Q: What does HSEsol give for La2Ir3PdSi4 (P-4m2)?
A: The volume is 17 Å³/atom.

Q: What does r²SCAN give for Nb6WSi (Pm-3)?
A: The volume is 17 Å³/atom.

Task: estimate the r²SCAN result for chalcopyrite ZnSiAs2 (I-42d) (-3.6% biaxial strain in the (110) plane).
Answer: volume 20 Å³/atom

Q: What does MACE-MPA-0 (machine-learned potential) give for Ti2RuNiAs2 (I-42d)?
A: The volume is 16 Å³/atom.

Task: estimate the PET-OMAD-S (machine-learned potential) result for ordered Sr0.5Ca0.5PdIn2Si (No. 5).
Answer: volume 22 Å³/atom

Task: estimate the GGA-PBEsol result for Mg2Zn4Se5Te (No. 8) (+1% equibiaxial strain in (100)).
Answer: volume 25 Å³/atom

Task: estimate the SevenNet-0 (machine-learned potential) result for LiP3O8 (C2/m).
Answer: volume 12 Å³/atom

Task: estimate the DFT-LDA result for Ba3ZnAs2O (No. 123) (pressure: 0.5 GPa).
Answer: volume 31 Å³/atom

Task: estimate the r²SCAN result for Zr4SnC2Sb (No. 187) (pressure: 9 GPa).
Answer: volume 17 Å³/atom

Q: What does vdW-DF give for CdHg3Te4 (Amm2)?
A: The volume is 39 Å³/atom.

Q: What does optB86b-vdW give for hexagonal La2O2S (+1.5% equibiaxial strain in (0001))?
A: The volume is 20 Å³/atom.
Measurements on unstrained La2O2S (P-3m1) find a volume of 19.70 Å³/atom (diffraction).

Task: estimate the HSE result for Hf3Zr2MnGaSb2 (Amm2) (no spin).
Answer: volume 21 Å³/atom

Q: What does GGA-PBEsol give for Cu4I3Cl (P-43m) (-1.5% biaxial strain in the (001) plane)?
A: The volume is 24 Å³/atom.

Task: estimate the rev-vdW-DF2 result for BiAs5Se6Te3 (P3m1).
Answer: volume 25 Å³/atom

Q: What does MACE-MPA-0 (machine-learned potential) give for Mg2ZnAl (No. 6)?
A: The volume is 19 Å³/atom.

Q: What does HISS give for Ni12AlP3 (No. 123)?
A: The volume is 10 Å³/atom.

Task: estimate the MACE-MPA-0 (machine-learned potential) result for Ta3Ni4 (No. 139) (uniaxial [100] strain of -1%).
Answer: volume 14 Å³/atom

Task: estimate the rev-vdW-DF2 result for CdAl2SnO6 (No. 164) (-2% equibiaxial strain in (0001)).
Answer: volume 12 Å³/atom

Task: estimate the GGA-PBEsol result for tetragonal CaTiO3 (uniaxial [100] strain of +0.8%).
Answer: volume 11 Å³/atom
Experiment gives unstrained CaTiO3 (I4/mcm) a volume of 11.76 Å³/atom (298 K, diffraction).

Task: estimate the SevenNet-0 (machine-learned potential) result for ZrPdAuTl (F-43m).
Answer: volume 20 Å³/atom

Q: What does r²SCAN give for ScZrP2 (R-3m)?
A: The volume is 19 Å³/atom.

Q: What does r²SCAN give for Ga2AsBi (I-42d) (at 3 GPa)?
A: The volume is 26 Å³/atom.

Q: What does SevenNet-0 (machine-learned potential) give for CaCoSb2 (No. 129)?
A: The volume is 23 Å³/atom.

Task: estimate the GGA-PBEsol result for SnHgZnTe3 (I4mm) (at 1 GPa).
Answer: volume 26 Å³/atom

Task: estimate the rev-vdW-DF2 result for HfZrO6 (Pm).
Answer: volume 12 Å³/atom

Q: What does r²SCAN give for La3Y2LuO9 (No. 156) (-0.75% equibiaxial strain in (10-10))?
A: The volume is 15 Å³/atom.

Task: estimate the PET-OMat-S (machine-learned potential) result for CaMgCo4 (F-43m) (-0.75% uniaxial strain along [001]).
Answer: volume 15 Å³/atom

Q: What does GGA-PBEsol give for ordered CdPbSb1.5P0.5 (No. 5)?
A: The volume is 33 Å³/atom.

Q: What does N12 give for Hf2Co3Si4 (No. 164)?
A: The volume is 15 Å³/atom.

Task: estimate the r²SCAN result for MgHf2Ni4Al (No. 164).
Answer: volume 15 Å³/atom

Q: What does GGA-PBEsol give for AlB2 (P6/mmm) (+2% uniaxial strain along [11-20])?
A: The volume is 9 Å³/atom.

Q: What does DFT-LDA give for SbOBr (No. 129)?
A: The volume is 19 Å³/atom.